Computed values

With DFT (r2SCAN), we obtain for Zr3GeO8 in I-42m, no. 121 a modulus of rigidity of 64 GPa and a Young's modulus of 175 GPa.

Calculations on the point defect Mg_i in Sr2Fe2OSe2F2 in I4/mmm, no. 139 with DFT (r2SCAN) (remark: with one Fe atom pushed out of its site, with the framework broken) yield a binding energy of a single interstitial Mg atom of -0.28 eV.

With DFT (r2SCAN), we obtain for SrPdAs in P6_3/mmc, no. 194 a theoretical electronic band gap of 0.00 eV.

Calculations on GaSbO4 in Cmmm with DFT (r2SCAN) yield a ΔEf of -1.79 eV per atom.

Calculations on Gd2Mo3O12 in C2/c with HSE06, on the structure from r2SCAN yield an electronic part of the relative permittivity (εel) of 3.88.

Calculations on a (101) slab of HfFeSi in Pnma, no. 62 (slab: large) with DFT (r2SCAN) yield a r²SCAN adsorption energy of H of -1.299 eV.

Calculations on L-antimony(III) oxide fluoride with r2SCAN+rVV10 yield a theoretical density of 5.38 g/cc, an energy relative to competing phases of -9 meV atom⁻¹ and a cohesive energy (E_coh) of 4.12 eV per atom.

With DFT (r2SCAN), we obtain for the neutral point defect v_Pd in LaHfPd6 in P4/mmm, no. 123 (Pd-rich) an E_form of 1.27 eV.

With hybrid DFT (HSE06), we obtain for Ba4MgTa10O30 in Imm2, no. 44 a theoretical density of 7.88 g/cc and an energy relative to competing phases of 23 meV atom⁻¹.

Calculations on Co4Pd3 in R-3m with DFT (r2SCAN) yield a mean atomic volume of 12.7 Å³/atom.

Calculations on Hf4GeSb7 in Pm, no. 6 with DFT (r2SCAN) yield a ΔEf of -0.48 eV per atom.

Calculations on Cd(NO3)(OH)·H2O in Pbca, no. 61 with r2SCAN+rVV10 yield a mean atomic volume of 10.1 Å³/atom. Measurements on it find a volume of 10.44 Å³/atom (diffraction).

With r2SCANh, we obtain for PbZn11Mo12O48 in C2, no. 5 a ΔEf of -1.94 eV per atom.

Calculations on Cs3Ag2F6 in I4/mmm, no. 139 with r2SCAN+rVV10 yield a theoretical density of 5.35 g/cc, an energy relative to competing phases of 24 meV atom⁻¹, a cohesive energy (E_coh) of 3.51 eV per atom and an electronic density of states at the Fermi level N(EF) of 0.15 per eV per atom.

Calculations on TaW2B4 in Immm with DFT (r2SCAN) yield a ΔEf of -0.51 eV per atom.

With DD-RSH-CAM, we obtain for InAl2N3 in Cmc2_1, no. 36 a bandgap calculated with the DD-RSH-CAM functional of 4.11 eV.

With r2SCAN+rVV10, we obtain for barium monogermanide (BaGe) in Cmcm, no. 63 a modulus of rigidity of 20 GPa and a Young's modulus of 50 GPa.

Calculations on lead carbodiimide (PbCN2) in Pnma, no. 62 with r2SCAN+rVV10 yield a theoretical electronic band gap of 1.96 eV.

Calculations on Ba7TiW8O32 in I-4, no. 82 with B3LYP yield a theoretical density of 6.14 g/cc and an energy relative to competing phases of 61 meV atom⁻¹.

Calculations on antiperovskite Sc3InC in Pm-3m with r2SCAN+rVV10 yield a bulk modulus B of 106 GPa.

With DFT (r2SCAN), we obtain for the (211) surface of B2 PdBe in Pm-3m a surface energy γ of 1.92 J m-2.

Calculations on MgGe2Se4 in R3m, no. 160 with r2SCAN+rVV10 yield a theoretical density of 4.95 g/cc, a cohesive energy (E_coh) of 3.43 eV per atom and an electronic density of states at the Fermi level N(EF) of 0.407 per eV per atom.

Calculations on carbon monoxide (CO) in Pnma, no. 62 with r2SCAN+rVV10 yield a theoretical density of 1.16 g/cc, an energy relative to competing phases of 691 meV atom⁻¹ and a cohesive energy (E_coh) of 5.63 eV per atom. Experiment gives CO (α, P213) a density of 1.028 g/cm³ (21 K).

With DFT (PBEsol), we obtain for disodium trititanate (Na2Ti3O7) in P2_1/m, no. 11 a theoretical density of 3.47 g/cc and an energy relative to competing phases of 7 meV atom⁻¹. Experimentally, it has a density of 3.507 g/cm³.